triclinic CaGe2O5 / r²SCAN / volume per atom 11.4 A^3/atom; vs experiment: volume 11.35 Å³/atom (diffraction)